First-principles data

At the r2SCAN meta-GGA level, rhombohedral AlF6Rh [R-3, #148] (+1.5% uniaxial strain along [1-100]) (remark: without LO-TO splitting) shows a highest zone-center phonon frequency of 659 cm⁻¹.
According to r2SCAN meta-GGA, tetragonal Cu2Nb [I4/mmm, #139] has a volume of 13.7 Å³ per atom.
At the DFT-LDA level, tetragonal ordered AlAs0.8Sb0.2 [I-4m2, #119] shows a volume of 23.5 Å³ per atom.
At the r²SCAN+D3(BJ) level, cubic Ba2O6PdZr [Fm-3m, #225] shows a mean electronic relative permittivity of 6.381, a long-wavelength refractive index (mean over directions) of 2.526 and a birefringence (extraordinary less ordinary index) of 0.000.
According to optB86b-vdW+SOC, cubic Mn2RuSn [F-43m, #216] has a density of states within about 0.2 eV of the Fermi level of 1.161 states/eV per atom, a largest spin moment on one atom of 3.347 μB and a largest orbital moment on one atom, in size of 0.043 μB.
At the HISS level, NiAs-type ScTe [P63/mmc] (+2% biaxial strain in the (11-20) plane) shows a volume of 26.0 Å³ per atom.
At the WC level, CaPdZnGa [R3m] shows a density of states within about 0.2 eV of the Fermi level of 0.503 states/eV per atom and a mean Fermi velocity of 6.076 10⁵ m/s.
At the HSEsol level, AgCuIn2Te4 [I-42m] shows a computed smallest direct gap of 0.578 eV.
According to PET-OMat-S (machine-learned potential), orthorhombic AsNiSc2 [Amm2, #38] (-2% biaxial strain in the (001) plane) has an energy relative to the unstrained cell of 9.343 meV/atom and a mean in-plane stress, positive in tension of -4.258 GPa.
According to DFT-LDA, trigonal As2Ge2Te5 [P-3m1, #164] (remark: without LO-TO splitting) has a highest zone-center phonon frequency of 193 cm⁻¹.
At the HSE06 hybrid DFT level, InSb (+2% biaxial strain in the (001) plane) shows a computed band gap of 0.00 eV. In the lab, unstrained InSb (F-43m) shows a band gap of 0.16 eV.
At the r2SCAN meta-GGA level, Li3NbO4 [I4/mmm] (+0.75% biaxial strain in the (110) plane) shows an energy relative to the unstrained cell of 0.740 meV/atom and a mean in-plane stress, positive in tension of 1.777 GPa.